Crystal & Space group & System & experiment & Functional & Remark & Result \\
\hline
intermetallic Sr$_{2}$Zn$_{6}$Ga$_{3}$ & P$\bar{6}$2m & - & - & r2SCAN & - & density of states within about 0.4 eV of the Fermi level 0.383 states/eV per atom \\
Ti4Co7Ge6 & Im-3m & - & - & MS1 & doubtful: the average over energy may be far from the value at the Fermi level itself, and can even change the other way & density of states within about 0.4 eV of the Fermi level 0.776 states/eV per atom \\
ordered ZnS$_{0.75}$Te$_{0.25}$ & R3m & (11$\bar{2}$0) facet, film thickness 7.8 Å & - & HSE06 & - & surface energy 0.3 J/m² \\
Sr2PdCuAs2 & P-6m2 & (11-20) surface, 6.3 Å film & - & r2SCAN & - & work function 3.7 eV \\
intermetallic K$_{8}$Na$_{3}$Tl$_{13}$ & R$\bar{3}$m & neutral K$_{\mathrm{i}}$ defect, supercell size: 24 atoms & - & PBEsol & doubtful: the average over energy may be far from the value at the Fermi level itself, and can even change the other way & density of states within about 0.4 eV of the Fermi level 0.372 states/eV per atom \\
HfTa4CN3 & Cm & - & - & SG4 & - & density of states within about 0.4 eV of the Fermi level 0.369 states/eV per atom; energy of mixing from HfTa4N4 and HfTa4C4 in the I4/m structure -4.019 meV/atom \\
HfSeTe & C2/m & - & - & LDA & - & density of states within about 0.2 eV of the Fermi level 0.140 states/eV per atom \\
intermetallic HfNb$_{11}$ & Cmmm & - & - & r2SCAN & - & density of states within about 0.4 eV of the Fermi level 1.359 states/eV per atom \\
W$_{2}$SiC & Pmm2 & - & - & rev-vdW-DF2 & - & density of states within about 0.4 eV of the Fermi level 0.545 states/eV per atom \\
Bi4S3 & C2/m & - & Bi4S3 (ikunolite, R-3m): density 7.97 g/cm³ (natural mineral, about 8% of S replaced by Se, X-ray cell) & rev-vdW-DF2 & - & lattice constant a 7.236 Å; lattice constant b 4.204 Å; lattice constant c 13.28 Å; density 7.800 g/cm³; mean distance to the nearest neighbour 2.886 Å; mean distance from S to its 3 nearest neighbours 2.858 Å \\
Sc2InN3 & P4/nmm & - & - & PBEsol & - & calculated gap between filled and empty levels 0.144 eV \\
TiRu4Ge3 & I4/mmm & (100) surface, 8.5 Å film & - & HSE06 & doubtful & density of states within about 0.2 eV of the Fermi level 0.435 states/eV per atom \\
PdNi6 & I4/mmm & Au substituting for Ni (site 2 of 3), 1 in 30 & - & N12 & doubtful: it includes the strain energy of another functional's geometry & substitution energy 0.3 eV \\
YbNi2Si2 & I4/mmm & - & - & HISS & - & density of states within about 0.4 eV of the Fermi level 0.465 states/eV per atom \\
epsilon-Fe2N-type W$_{2}$C & - & Mo$_{\mathrm{W}}$ defect, 1 in every 18 substituted & - & WC & - & density of states within about 0.4 eV of the Fermi level 0.560 states/eV per atom \\
Cs$_{2}$MoOF$_{5}$ & I4mm & - & - & LDA & doubtful: it includes the strain energy of another functional's geometry & formation energy -2.9 eV per atom \\
Li$_{2}$ScInTe$_{4}$ (lithium scandium indium telluride) & Fdd2 & - & - & r2SCAN & - & volume 27 Å³ per atom \\
Ba$_{2}$GaTe$_{4}$ (barium gallium telluride) & P2$_{1}$/m & neutral H$_{\mathrm{i}}$ defect, supercell size: 28 atoms & - & r2SCAN+D3(BJ)-ATM & doubtful & density of states within about 0.4 eV of the Fermi level 0.107 states/eV per atom \\
FeTi$_{2}$Si$_{2}$ (iron titanium silicide) & C2/m & - & - & r2SCAN & - & volume 14 Å³ per atom \\
rhombohedral CrCl$_{3}$ & - & two-dimensional structure, number of layers: 2 & CrCl3 (2D monolayer of edge-sharing CrCl6 octahedra, R-3): band gap 2.68 eV (monolayer, film, 4.3 K, scanning tunnelling spectroscopy) & HSE06 & - & calculated band gap 3.7 eV \\
intermetallic V$_{2}$Au & C2/m & (001) facet, film thickness 11.8 Å & - & r2SCAN & - & work function 4.6 eV \\
K$_{2}$Na$_{3}$AuO$_{4}$ (potassium sodium gold oxide) & C2/m & - & - & r2SCAN0 & - & calculated widest gap near the Fermi level 4.284 eV; calculated gap between filled and empty levels 4.284 eV \\
NaLi2Ba3SbBi2 & Amm2 & - & - & MACE-MPA-0 (machine-learned potential) & - & volume 35 Å³ per atom \\
NbMo4 & I4/m & (110) surface, 15.0 Å film & - & HISS & - & density of states within about 0.2 eV of the Fermi level 0.449 states/eV per atom \\
In$_{7}$AlAs$_{5}$Sb$_{3}$ & Pm & P$_{\mathrm{Sb}}$ defect (site 1 of 3), 1 in every 6 substituted & - & HSE06 & - & calculated widest gap near the Fermi level 0.290 eV; calculated gap between filled and empty levels 0.290 eV \\
In$_{4}$Al$_{3}$As$_{4}$Sb$_{3}$ & R3m & neutral V$_{\mathrm{Al}}$ defect (next to 1 As and 3 Sb), supercell size: 42 atoms & - & r2SCAN+D3(BJ)-ATM & doubtful & net spin moment of the cell 0.114 μB; largest spin moment on one atom 0.197 μB \\
Sc$_{2}$As$_{2}$STe$_{5}$ & - & two-dimensional structure & - & HSE06 & doubtful & ionization potential 5.2 eV \\
AlB2-type HfB$_{2}$ & - & - & - & HSE06 & - & density of states within about 0.4 eV of the Fermi level 0.086 states/eV per atom \\
HP-clinoenstatite MgSiO$_{3}$ & - & - & MgSiO3 (enstatite, Pbca): band gap 8.8 eV (300 K, normal-incidence specular reflectance) & TASK & - & calculated widest gap near the Fermi level 7.251 eV; calculated gap between filled and empty levels 7.251 eV \\
intermetallic Fe$_{3}$PtNi$_{2}$ & P4/mmm & (110) facet, film thickness 5.5 Å & - & HSE06 & - & density of states within about 0.2 eV of the Fermi level 0.384 states/eV per atom; largest spin moment on one atom 3.471 μB \\
CsAgRuCl$_{6}$ (cesium silver ruthenium chloride) & P312 & - & - & PBEsol & - & lattice constant a 6.568 Å; lattice constant c 7.503 Å; density 3.285 g/cm³; mean distance to the nearest neighbour 2.476 Å; mean distance from Cl to its nearest neighbour 2.317 Å \\
MgCdZn2Te4 & R3m & As substituting for Te (next to 1 Cd and 3 Zn), 1 in 16 & - & r2SCAN & - & lattice constant a 4.412 Å; lattice constant c 44.06 Å; mean distance from the doped site to its 4 nearest neighbours 2.482 Å; change in volume per atom -1.733 % \\